DFT results

* Li2Mn3NiO8 in R-3m, (0001) biaxial strain, ε = -1%: DFT-PBE (remark: not the ground state) maximum local spin moment 2.432 Bohr magnetons, strain energy Es 1.843 meV per atom, mean in-plane stress σ∥ (positive = tensile) -2.947 GPa [experiment: LiNi0.5Mn1.5O4 (P4332): ordered moment 2.8 μB (for Mn, at 5 K, by neutron diffraction, on a powder)]
* As6CrFe2 in P2/m: DFT-PBE maximum local spin moment 2.030 Bohr magnetons
* CMn4Pt2 in Fd-3m: DFT-PBE maximum local spin moment 3.190 Bohr magnetons
* Ni4O8PbTi in F-43m: DFT (LDA) (remark: not the ground state) maximum local spin moment 1.397 Bohr magnetons
* Ge2VSbTe5 in P3m1: HSEsol maximum local spin moment 2.118 Bohr magnetons
* CsF5K2Mn in P4/mbm: PBE+U maximum local spin moment 4.600 Bohr magnetons
* Ni4P2Si5V4 in I4/mmm: DFT-PBE maximum local spin moment 0.000 Bohr magnetons
* Rb2EuNb2O7 in I4/mmm: PBE+U maximum local spin moment 6.640 Bohr magnetons